Simulation summary

Formula & Symmetry & Case & Theory & Result & experiment \\
\hline
lithium thallium phosphide Li$_2$TlP & #225 & - & MACE-MPA-0 (machine-learned potential) & lowest optical phonon at the zone centre (negative if imaginary) 85.68 cm⁻¹ & - \\
hexagonal CrSi$_2$ & - & at 10 GPa & DFT (PBEsol) & volume 11 Å³/atom & CrSi2 (P6422) at ambient pressure: volume = 12.02 Å³/atom (diffraction) \\
copper mercury indium telluride CuHgInTe$_3$ & #8 & - & PET-OMAD-S (machine-learned potential) & bulk modulus 45 GPa & - \\
Ca1 N1 Nb1 O2 & #99 & - & DFT-LDA & elastic Debye temperature 471.1 K & - \\